Computed values

We ran rMS-RPBEl on NiAu<sub>2</sub>Zn in P4/mmm, no. 123 and found that its volume per atom is 15 Å^3/atom.
We ran TM on AuIn<sub>2</sub> in I4/mcm, no. 140 and found that its volume per atom is 21 Å^3/atom. Experiment gives AuIn2 (Fm-3m) a volume of 22.91 Å³/atom (diffraction).
When MgPb<sub>2</sub>SnS<sub>4</sub> in C2/m, no. 12 is calculated with PET-OMat-S (machine-learned potential), the formation energy from the elements is -0.7 eV/atom.
When LaLu<sub>3</sub>S<sub>8</sub> in P1, no. 1 is calculated with MACE-MPA-0 (machine-learned potential) (remark: without LO-TO splitting), the highest-frequency Γ mode without LO–TO splitting is 489 1/cm.
We ran PET-OMat-S (machine-learned potential) on Ni<sub>2</sub>Ag<sub>5</sub> in C2/m, no. 12 and found that its bulk modulus is 107 GPa.
We ran r2SCAN on carbon diselenide in C222<sub>1</sub>, no. 20 (remark: doubtful) and found that its ε<sub>∞</sub> (isotropic average) is 10.39 and its orientationally averaged refractive index in the long-wavelength limit is 3.223.
We ran WC on KMgSb in P6<sub>3</sub>/mmc, no. 194 and found that its min. optical phonon freq. at Γ (imag. as negative) is 47.30 1/cm.
When W2GeSi3 in Amm2 is calculated with PBEsol, the volume per atom is 14 Å^3/atom.
We ran PBEsol on Hf3NbCN3 in Immm (on the lattice of Hf3ZrCN3) and found that its electrical resistivity at 300 K is 22 uOhm cm.
We ran PBEsol on K<sub>2</sub>ScTlI<sub>6</sub> in R3, no. 146 and found that its volume per atom is 43 Å^3/atom.
We ran r²SCAN+D4 on InAlGa2P4 in Pmm2 and found that its volume per atom is 21 Å^3/atom.
We ran B3PW91 on HZO in Cmmm, no. 65 and found that its calculated min. direct gap is 5.551 eV.
When Cs<sub>2</sub>PoBr<sub>6</sub> in Fm-3m, no. 225 is calculated with r2SCAN, the formation energy from the elements is -1.5 eV/atom.
We ran rev-vdW-DF2 on titanium(IV) sulfide in P6<sub>3</sub>mc, no. 186 and found that its mean density of states in a window of roughly ±0.2 eV centred on E<sub>F</sub> is 0.174 states/eV per atom.
We ran AM05 on LiO<sub>8</sub> in Cm, no. 8 (under +4.5% shear between [010] and [100]) (remark: doubtful: the cells may differ in a second way, such as a distortion that only some of them made, so their differences needn't come from the stated change) and found that its mean density of states in a window of roughly ±0.2 eV centred on E<sub>F</sub> is 0.300 states/eV per atom.
When TaIrSi in F-43m, no. 216 is calculated with AM05, the volume per atom is 17 Å^3/atom. As measured, TaIrSi (Pnma) has a volume of 14.64 Å³/atom (diffraction).
We ran PET-MAD-S 1.6 (machine-learned potential) on Sc<sub>2</sub>GeTe in R3m, no. 160 and found that its bulk modulus is 62 GPa.
We ran WC on Cs<sub>2</sub>Li<sub>4</sub>AsSb in Pmm2, no. 25 (remark: doubtful) and found that its harmonic average of the effective mass of holes over crystal directions is 0.363 m_0.
We ran MACE-MPA-0 (machine-learned potential) on EuFeCoP<sub>2</sub> in I-4m2, no. 119 (remark: without LO-TO splitting) and found that its highest-frequency Γ mode without LO–TO splitting is 387 1/cm.
When CsIrS2 in P63/mmc is calculated with PBEsol, the volume per atom is 22 Å^3/atom.
We ran PBEsol on CsRbK<sub>2</sub>Au<sub>2</sub>Sb<sub>2</sub> in Pm, no. 6 (under biaxial strain of -1% in the (001) plane) (remark: doubtful) and found that its ε<sub>∞</sub> (isotropic average) is 7.731 and its orientationally averaged refractive index in the long-wavelength limit is 2.780.
When CuBiOTe in P4/nmm, no. 129 (+0.75% uniaxial deformation along [100]) is calculated with HSE06, the calculated band-gap energy is 0.5 eV. In experiments on unstrained CuBiOTe (P4/nmm), the band gap is 0.4 eV (approximate value).
We ran PBEsol on orthorhombic zinc silicon nitride (under biaxial strain of +0.5% in the (001) plane) (remark: without LO-TO splitting) and found that its highest-frequency Γ mode without LO–TO splitting is 916 1/cm.
When Mg<sub>2</sub>AgGaTe<sub>4</sub> in I-42m, no. 121 (uniaxially strained by +4.5% along [001], zero transverse strain) is calculated with LDA, the energy relative to the unstrained structure is 10.58 meV atom⁻¹ and the uniaxial stress (tension positive) is 2.461 GPa.